DFT results

- BTe3O3F15 [P63/m], +3% (0001) biaxial strain: PET-OMAD-S+D3(BJ) (machine-learned potential) strain energy per atom 2.105 meV/atom, average in-plane stress (tensile positive) 0.591 GPa
- La2NiCu [Amm2], +6.75% shear strain between [100] and [001]: PET-OMat-S (machine-learned potential) strain energy per atom 5.905 meV/atom, τ_shear 1.188 GPa
- Ru2NiAl [Fm-3m], -0.5% biaxial strain in the (001) plane: optPBE-vdW density of states within about 0.2 eV of the Fermi energy 1.189 states/eV per atom, mean Fermi velocity ⟨vF⟩ 2.629 10⁵ m/s, strain energy per atom 0.433 meV/atom, average in-plane stress (tensile positive) -0.986 GPa
- BeGa2Te4 [I-4], under biaxial strain of +2% in the (001) plane, other dimensions fixed: GLLB-SC orientationally averaged effective hole mass (harmonic average) 0.278 m_e
- Tl3AsS3 [R3m], -1.6% biaxial strain in the (0001) plane: vdW-DF-cx cell volume per atom 25.7 Å3/atom; vs experiment: unstrained Tl3AsS3 (R3m): volume 26.41 Å³/atom (diffraction)
- EuCo4Sb3 [P4/mmm]: MS-PBEl magnetic moment per atom 1.45 μ_B/atom
- Mo4Ni [Fmmm]: SOGGA density of states within about 0.2 eV of the Fermi energy 0.706 states/eV per atom
- HfZrVS6 [R3]: vdW-DF density of states within about 0.2 eV of the Fermi energy 0.523 states/eV per atom, spin polarization ratio near the Fermi energy 97.59 %, largest on-site spin moment 1.062 μB
- Ti3Nb3Pb2 [R32]: HSE06 magnetic moment per atom 0.43 μ_B/atom
- thiogallate-type CdAl2Se4, under biaxial strain of +1.6% in the (001) plane, other dimensions fixed: r2SCAN (remark: doubtful) orientationally averaged effective hole mass (harmonic average) 1.893 m_e
- Sc2IrNi2Pt [C2/c]: r2SCAN ΔHf -0.79 eV/atom
- CaIrCoSi2 [C2]: r2SCAN density of states within about 0.4 eV of the Fermi energy 0.378 states/eV per atom, relative energy vs. I-4m2 ordering 2.072 meV/atom
- Cd2HfZrN4 [P2/m]: HISS+SOC min. optical phonon freq. at Γ (imag. as negative) 72.26 1/cm
- K2PdF3Br [Amm2]: SevenNet-l3i5 (machine-learned potential) ΔHf -1.96 eV/atom
- HfNbCoSi2 [C2/m], +3% biaxial strain in the (010) plane: optB86b-vdW density of states within about 0.2 eV of the Fermi energy 0.616 states/eV per atom
- ZrNi2Hg3 [P6/mmm]: HSE06 calculated electronic band gap 0.00 eV